Crystal; Symmetry; Case; Method; Remark; Result; expt.
tetragonal PdNiAu₂; P4/mmm; (110) slab, 6.2 Å film; RPBE; -; "mean density of states in a window of roughly ±0.2 eV centred on EF 1.294 states/eV per atom; degree of spin polarisation around EF -73.80 %; largest atomic spin magnetic moment 0.704 Bohr magnetons"; -
demicheleite-(I) (bismuth sulfoiodide); -; (010) slab, 4.2 Å film; DFT (PBE); doubtful: it includes the strain energy of another functional's geometry; surface energy 0.20 J m⁻²; -
tetragonal In₂PAs; I4̄2d; neutral In-on-As antisite defect, 32-atom cell, from the pure elements; PET-MAD-S 1.6 (machine-learned potential); -; formation energy E_f 2.46 eV; -
monoclinic Pt₄S₃Se₄Te; Pm; 2D sheet, 2 layers; DFT-LDA; doubtful; mean density of states in a window of roughly ±0.2 eV centred on EF 0.173 states/eV per atom; -
TiPt2S2Se4; P3m1; -; LDA (VWN); -; mean density of states in a window of roughly ±0.4 eV centred on EF 0.298 states/eV per atom; -
tetragonal Li₄SeS; P4/mmm; -; DFT (PBE); -; static dielectric constant 8.1; -
orthorhombic Fe₅Ni; Cmmm; (010) slab, 18.1 Å film; SevenNet-l3i5 (machine-learned potential); -; surface energy 1.83 J m⁻²; -
In2AlSb3; P3m1; (11-20) surface, 6.8 Å film; r2SCAN meta-GGA; -; "mean nearest-neighbour distance 2.748 Å; extent of the slab's atomic coordinates along the surface normal 5.222 Å; shortest interatomic distance 2.647 Å"; -
manganese aluminum boride MAB phase; -; (100) slab, 8.7 Å film; DFT (PBE); -; magnetic moment 0.58 Bohr magnetons per atom; -
Mn3CuAs2; P4mm; -; PET-OMat-S (machine-learned potential); -; K0 127 GPa; -
D03 Mn₃Ga; -; substitutional Ti on the Mn site (next to 8 Mn), 1 in 24; DFT (PBE); "not the ground state; doubtful"; energy of substitution -1.16 eV; -
orthorhombic lithium thiogallate; Pmn2₁; -; DFT-LDA; -; directional harmonic mean hole mass ⟨1/mh*⟩⁻¹ 1.008 m_0; -
monoclinic WMoTe₄; Pm; neutral W-on-Te antisite defect (site 6 of 8), 24-atom cell; vdW-DF-C09; -; mean density of states in a window of roughly ±0.4 eV centred on EF 0.366 states/eV per atom; -
cubic Ti₂RuOs; Fm3̄m; -; DFT (PBE); -; computed energy band gap 0.00 eV; -
In3GaO6; R3; Ce substituting for In (site 3 of 3), 8.33% Ce; DFT (PBE); doubtful; "net spin magnetisation per cell 0.001 Bohr magnetons; largest atomic spin magnetic moment 0.001 Bohr magnetons"; -
ε-FeSi; P213; Sn substituting for Si, 1 in 16; r2SCAN meta-GGA; doubtful: the moment doesn't fit the electron count, so bands are partly filled on this k-mesh; computed electronic gap between occupied and empty levels 0.000 eV; -
trigonal Ga₃AlN₄; P3m1; -; DFT (PBEsol); -; mean atomic volume 11.1 A^3/atom; -
orthorhombic ZrGeTe₄; Cmc2₁; 2D sheet, 1 layer; vdW-DF2; -; computed energy band gap 0.69 eV; ZrGeTe4 (Cmc21): optical gap = 0.5 eV (roughly, an indirect gap, at room temperature, from a Tauc plot, on bulk flakes)
orthorhombic TaNbAsP; Imm2; -; PET-OMat-S (machine-learned potential); -; lowest zone-centre optic mode frequency (negative when imaginary) 135.0 cm-1; -
corundum-type gallium oxide; -; (0001) slab, 9.1 Å film; rSCAN; -; ionisation energy 7.30 eV; -
hexagonal TiNbCN; P6̄m2; substitutional Mn on the Ti site (next to 5 N), 11.1% Mn; HSE06 hybrid DFT; -; "net spin magnetisation per cell 3.126 Bohr magnetons; largest atomic spin magnetic moment 3.803 Bohr magnetons"; -
MnP-type nickel germanide; -; (001) slab, 11.5 Å film; r2SCAN+rVV10; -; mean density of states in a window of roughly ±0.2 eV centred on EF 0.425 states/eV per atom; -
monoclinic Ga₂Al₃InP₄As₂; Cm; -; PBE+D3(BJ); -; computed energy band gap 1.50 eV; -
hexagonal Ti₃S₄; P6₃/m; (0001) slab, 8.4 Å film; PET-MAD-S 1.6 (machine-learned potential); -; surface energy 0.99 J m⁻²; -